- NiSi [Pmmn], +1.2% uniaxial strain along [010]: DFT-LDA (remark: without LO-TO splitting) top optical phonon 430 cm⁻¹ [observed: NiSi (Pnma): highest zone-centre phonon 398 cm⁻¹ (film, Raman scattering at room temperature)]